Computed values

CsKGe2Bi2 (P3m1)
functional: DFT-PBEsol
volume: 35.3 Å³ per atom

xenon (Xe) (P6₃/mmc), P = 2 GPa
functional: rVV10
volume: 45.3 Å³ per atom

Ni2In-type SrF2 (P63/mmc), at 12 GPa
functional: DFT (LDA)
volume: 11.7 Å³ per atom
experimental value: SrF2 (Fm-3m) at ambient pressure: volume 15.54 Å³/atom (diffraction)

CoPt₂Ni₅ (I4/mmm)
functional: DFT-PBEsol
volume: 11.7 Å³ per atom